CuSrSeF (P4/nmm), under biaxial strain of -1.5% in the (001) plane by r2SCAN => theoretical direct gap E_g,dir 1.815 eV; vs expt.: CuSrSeF (P4/nmm): band gap = 2.8 eV (film, UV-vis-NIR optical transmission)
YLaBa8N10 (P4) by MACE-MPA-0 (machine-learned potential) => E_f -0.23 eV per atom
HgCd4SSe4 (R3m) by r2SCAN => theoretical direct gap E_g,dir 0.465 eV
Ga4AlNP4 (P1) by HSE06 => longest P bond length in the first coordination shell 2.376 angstrom